Computed values

Formula & Space group & Functional & Result & experiment \\
\hline
Cs2HfW3O12 & R-3m & HSE06 & computed energy band gap 4.0 eV & CsHf0.5W1.5O6 (alloy, Fd-3m): band gap = 3.5 eV (diffuse reflectance) \\
CoAsO4 & P3121 & HSE06 & ΔE_f -1.2 eV per atom & - \\
Ga₅NiNp & P4/mmm & r2SCAN & magnitude of ΔV per incorporated Li atom 9.1 Å³ & - \\
F₆Na₂U & Fddd & r²SCAN+U & atomic volume 18 Å³ per atom & F6Na2U (P3): volume = 13.01 Å³/atom (diffraction) \\
Na2Pb2S3 & C2/c & r²SCAN+rVV10 & ΔE_f -0.9 eV per atom & - \\
Ag₂ILiS & Fmm2 & r²SCAN+rVV10 & volumetric mass density 5.58 g/cm^3; decomposition energy (negative if stable) 52 meV per atom; E_coh 3.06 eV per atom & - \\
K₂SiTe₄Zn & C2 & DD-r²SCANH with spin-orbit coupling & DD-r2SCANH minimum direct gap minus fundamental gap 0.50 eV & - \\
As₂Ge₅Te₈ & P3̄m1 & r²SCAN+rVV10 & volumetric mass density 6.33 g/cm^3; decomposition energy (negative if stable) 24 meV per atom; E_coh 3.11 eV per atom; N(E_F) 0.00 per eV per atom & density = 6.3 g/cm³ (trigonal, X-ray density) \\
CaO₁₂P₄Sr & C2 & HSE06 & computed E_g^dir 7.41 eV; volumetric mass density 2.82 g/cm^3; decomposition energy (negative if stable) 24 meV per atom & - \\
Mg3Fe2O4(OH)4 & P-3m1 & r²SCAN+rVV10 & volumetric mass density 3.36 g/cm^3; decomposition energy (negative if stable) 47 meV per atom; E_coh 4.74 eV per atom & - \\
LaNTeZn & P4/nmm & r2SCAN & atomic volume 24 Å³ per atom & - \\
HgO & Ama2 & rev-vdW-DF2 & volumetric mass density 10.33 g/cm^3 & HgO (montroydite, Pnma): density = 11.1 g/cm³ \\
AuIn₂Li & Cmcm & r2SCAN & computed energy band gap 0.0 eV & - \\
O & Fmmm & r²SCAN+D4 & largest atom-resolved magnetic moment 0.55 Bohr magnetons; J_s 0.00 T; energy of the lowest non-ferromagnetic order relative to the ferromagnetic state -28 meV per magnetic atom & - \\
MgCdO2 & P4/mmm & r2SCAN & volumetric mass density 6.06 g/cm^3; decomposition energy (negative if stable) 151 meV per atom; E_coh 4.08 eV per atom & - \\
spinel Co₂GeO₄ & - & r²SCAN+U+rVV10 & volumetric mass density 5.88 g/cm^3; decomposition energy (negative if stable) -15 meV per atom & - \\